* orthorhombic Ge$_4$NbTi$_2$Zr$_3$ [Amm2], (100) biaxial strain, ε = -0.8%: r²SCAN average DOS within approximately ±0.2 eV of the Fermi level 0.754 states/eV per atom, energy relative to the unstrained structure 1.895 meV/atom, direction-averaged in-plane stress σ$_{ip}$ (positive for tension) -2.023 GPa
* L21 AlCo$_2$Ti: WC magnetization M 0.25 μB per atom [experimental value: saturation moment per atom 0.177 μB (L2_1)]
* tetragonal KLaO$_6$Zr$_2$ [P4/mmm]: MACE-MPA-0 (machine-learned potential) (remark: without LO-TO splitting) top zone-centre optical mode 761 1/cm
* tetragonal Pb$_2$SeTe [P4mm]: TM (remark: doubtful: it includes the strain energy of another functional's geometry) ΔH$_f$ -0.34 eV per atom
* orthorhombic AlB$_4$Mn$_2$W [Pmmm]: HSE12s (remark: doubtful) lowest zone-centre optic mode frequency (negative when imaginary) 122.9 1/cm
* tetragonal In$_8$O$_8$STe$_3$ [P4/mmm]: MACE-MPA-0 (machine-learned potential) lowest zone-centre optic mode frequency (negative when imaginary) -128.1 1/cm
* tetragonal Hf$_5$N$_4$ [I4/m], (110) biaxial strain, ε = -3.6%: r²SCAN (remark: doubtful: the k-mesh, or the interpolation on it, may be too coarse) average DOS within approximately ±0.2 eV of the Fermi level 0.404 states/eV per atom
* tetragonal LiNaS$_2$Zn [I$\bar{4}$m2]: HSE06 calculated direct band gap 3.195 eV [experimental value: LiNaS2Zn (alloy, P-3m1): band gap 3.41 eV (UV-Vis transmission)]
* AgOF [C2/m]: BEEF-vdW (remark: doubtful: it includes the strain energy of another functional's geometry) ΔH$_f$ -0.64 eV per atom
* cubic OTiY$_3$ [Pm$\bar{3}$m]: PBEsol volume per atom 20.9 A^3/atom
* tetragonal CoPd$_2$Pt [I$\bar{4}$m2], cell parameters taken from CoPtNi$_2$: HSE12 (remark: doubtful: the run may have ended in a false, metastable or unconverged electronic or spin state) average DOS within approximately ±0.2 eV of the Fermi level 0.596 states/eV per atom, spin polarisation in the vicinity of the Fermi level -54.08 %
* monoclinic MgNa$_2$S$_3$SeZr [C2/m], C2/m-type order, 50% pairs of dissimilar atoms: HSE06 ΔH$_f$ -1.55 eV per atom
* orthorhombic In$_3$Ni$_5$ [Cmmm], (010) biaxial strain, ε = +1.6%: r²SCAN volume per atom 14.1 A^3/atom
* cubic BCo$_6$Hf$_2$ [Fm$\bar{3}$m]: r2SCAN-L (remark: doubtful: it includes the strain energy of another functional's geometry) ΔH$_f$ -0.39 eV per atom
* orthorhombic Ba$_2$P$_3$Pd$_3$ [Immm]: PBEsol volume per atom 20.0 A^3/atom
* tetragonal Ba$_2$CuLiO$_4$ [P4/mmm], cell parameters taken from LiSr$_2$CuO$_4$: MACE-MPA-0 (machine-learned potential) modulus of rigidity (Hill average) 61.45 GPa, Hill Young's modulus E$_H$ 160.2 GPa, elastic constant C$_{11}$ 219.0 GPa, elastic constant C$_{12}$ 82.71 GPa, elastic constant C$_{13}$ 99.78 GPa, elastic constant C$_{33}$ 224.0 GPa
* tetragonal In$_5$Ni [I4/mcm]: MACE-MPA-0 (machine-learned potential) B$_0$ 52 GPa
* orthorhombic AgAuLa$_2$Mg$_4$ [Amm2], Amm2-type order, 44% pairs of dissimilar atoms: r²SCAN volume per atom 24.9 A^3/atom
* beta-CsI$_3$Pb: r²SCAN calculated direct band gap 1.834 eV
* cubic GaNiPtRh [F$\bar{4}$3m], (110) biaxial strain, ε = +0.75%: PET-OMat-S (machine-learned potential) energy relative to the unstrained structure 1.413 meV/atom, direction-averaged in-plane stress σ$_{ip}$ (positive for tension) 2.194 GPa
* orthorhombic Bi$_2$GeO$_5$ [Cmc2$_1$], +3% (001) biaxial strain, out-of-plane dimension fixed: HSE06 calculated band gap 3.82 eV [experimental value: Bi2GeO5 (orthorhombic, Cmc21): optical gap 3.35 eV (powder, nanostructure, from absorption edge near 370 nm, nanosheet microflowers, UV-vis diffuse reflectance)]
* orthorhombic Au$_2$V [Cmcm], uniaxial strain ∥ [100]: -1.5%: r²SCAN magnetization M 0.00 μB per atom
* orthorhombic BeGeTe$_4$Tl$_2$ [Fmm2]: PET-OMat-S (machine-learned potential) volume per atom 30.8 A^3/atom
* rhombohedral AsSbScY [R3m]: OFR2 ΔH$_f$ -1.37 eV per atom
* monoclinic Ga$_2$SSe [P2$_1$/m]: r2SCAN+D3(BJ) ΔH$_f$ -0.74 eV per atom
* tetragonal InPd$_6$Te [P4/mmm]: HSE06 ΔH$_f$ -0.52 eV per atom
* triclinic Cu$_2$HPSe$_4$ [P1]: PBEsol hole effective mass (harmonic mean over directions) 0.204 m_e
* LaMnNP [P4/nmm], spins alternating (110) planes: PBEsol magnetization M 0.00 μB per atom
* BiSe2 [C2/m], -1.2% uniaxial strain along [010]: r2SCAN+D3(BJ) conduction-band effective mass 0.22 m_e
* orthorhombic Pb$_2$Si$_3$Sn$_5$ [Imm2], (001) biaxial strain, ε = -0.5%: MACE-MPA-0 (machine-learned potential) (remark: doubtful: it relaxed to a cell whose proportions differ from the given one's by over 8%) energy relative to the unstrained structure 0.108 meV/atom, direction-averaged in-plane stress σ$_{ip}$ (positive for tension) -0.107 GPa
* tetragonal Co$_2$MnNi$_9$ [P4/mmm]: r²SCAN volume per atom 10.8 A^3/atom
* monoclinic CoS$_4$Ti$_2$ [C2/m], at 6 GPa: PBEsol volume per atom 14.1 A^3/atom